Simulation summary

Ca2ScN3 (Immm) by optB86b-vdW -> ΔH$_{f}$ -1.04 eV per atom
Nb4Au3 (P6/mmm) by WC -> N(E) within ~0.4 eV of E$_{F}$ 0.949 states/eV per atom
trigonal LiNbO$_{3}$ by DFT-HSE06 -> computed E$_{gap}$ 5.03 eV; vs measured: optical gap 3.8 eV (optical absorption)
In4 Mg1 O8 Zn1 (R3m) by DFT-PBEsol -> ΔH$_{f}$ -1.75 eV per atom
Ti2MoCu (P4/mmm) by DFT-HSE06 -> V/N 15.2 A^3/atom
Ge1 Hg1 Se2 (R3m), fixed SnHgSe$_{2}$ cell by r2SCAN+rVV10 (remark: without LO-TO splitting) -> highest optical phonon frequency at Γ 206 1/cm
Ge4 Hf3 La4 Zr1 (C2/m) by DFT-HSE06 -> ΔH$_{f}$ -0.67 eV per atom
Se1 Zr2 (P$\bar{3}$m1) by DFT-HSE06 (remark: without LO-TO splitting) -> highest optical phonon frequency at Γ 233 1/cm
ZrPdAg2 (I4/mmm) by DFT-PBEsol -> V/N 17.0 A^3/atom
Ca1 Ge2 O5 (P$\bar{1}$) by DFT-r2SCAN -> V/N 11.4 A^3/atom; vs measured: volume 11.35 Å³/atom (diffraction)
Cl4 F2 Na2 Sn1 (C2/m) by SevenNet-0 (machine-learned potential) -> V/N 22.8 A^3/atom
Cs1 Ir1 S2 (R$\bar{3}$m) by DFT-r2SCAN -> computed E$_{gap}$ 0.00 eV